Calculated properties

Q: What does r2SCAN give for TaIr4Al5 in P4/mmm?
A: The cell volume per atom is 14.0 Å³ per atom.

Q: What does PBEsol give for Ta2ZrC3 in I4/mmm?
A: The cell volume per atom is 11.5 Å³ per atom.

Task: estimate the r2SCAN result for SnCd2GeAs4 in C2.
Answer: cell volume per atom 26.9 Å³ per atom

Task: estimate the PBEsol result for Sn2NiPd in P4mm.
Answer: cell volume per atom 17.5 Å³ per atom

Q: What does rev-vdW-DF2 give for Bi2Sb2S2Te3Se in Cm?
A: The cell volume per atom is 30.0 Å³ per atom.

Task: estimate the GFN1-xTB (tight binding) result for Ge3Si2 in Imm2.
Answer: cell volume per atom 23.4 Å³ per atom

Q: What does r2SCAN give for Mo4VGe3 in I4/mcm?
A: The cell volume per atom is 14.7 Å³ per atom.

Task: estimate the MACE-MPA-0 (machine-learned potential) result for Fe4Co3 in R-3m.
Answer: cell volume per atom 11.7 Å³ per atom

Q: What does SevenNet-0 (machine-learned potential) give for RuCo2Ni2 in C2/m?
A: The cell volume per atom is 11.5 Å³ per atom.

Task: estimate the PBEsol result for PtNi5 in P-3m1.
Answer: cell volume per atom 11.5 Å³ per atom

Q: What does r2SCAN+D3(BJ) give for SiBiTe3 in P-31m?
A: The cell volume per atom is 33.7 Å³ per atom.

Task: estimate the PBEsol result for HgAg2SiSe2Te2 in Aem2.
Answer: cell volume per atom 27.9 Å³ per atom

Task: estimate the rev-vdW-DF2 result for Pt2MoSe2S3Te in P1.
Answer: cell volume per atom 21.6 Å³ per atom

Task: estimate the SevenNet-0 (machine-learned potential) result for Hf2S3 in R-3.
Answer: cell volume per atom 20.4 Å³ per atom

Q: What does PET-OMat-S (machine-learned potential) give for Ni4Nb3Ti in I4mm?
A: The cell volume per atom is 14.4 Å³ per atom.

Q: What does r2SCAN give for silver thioarsenite in R3c?
A: The cell volume per atom is 21.7 Å³ per atom.
As measured, it has a volume of 21.03 Å³/atom (300 K, diffraction).

Q: What does PBEsol give for cesium selenate in Fmmm?
A: The cell volume per atom is 17.2 Å³ per atom.
In the lab, Cs2SeO4 (Pnma) shows a volume of 21.71 Å³/atom (diffraction).

Q: What does r2SCAN give for Au4Zr in I4/mmm (remark: doubtful: a reported test of magnetic order or of stability may not show what is said of it)?
A: The cell volume per atom is 18.4 Å³ per atom.

Q: What does r2SCAN+rVV10 give for BiIn6Ni4Sb in Amm2?
A: The cell volume per atom is 18.6 Å³ per atom.

Task: estimate the r2SCAN result for Rh3GeBi2 in Cmc21.
Answer: cell volume per atom 19.0 Å³ per atom

Q: What does r2SCAN give for CrLaCl2F4 in I4/mmm?
A: The cell volume per atom is 22.9 Å³ per atom.

Task: estimate the PBEsol result for Mg2Zn2Al in P4/mbm.
Answer: cell volume per atom 18.0 Å³ per atom

Task: estimate the PET-OMat-S (machine-learned potential) result for Cu3SbS4 in Fmm2.
Answer: cell volume per atom 19.8 Å³ per atom
When Cu3SbS4 (I-42m) is measured, the volume is 19.49 Å³/atom (diffraction).

Task: estimate the r2SCAN+rVV10+SOC result for AlInHf2 in P4/mmm.
Answer: cell volume per atom 19.7 Å³ per atom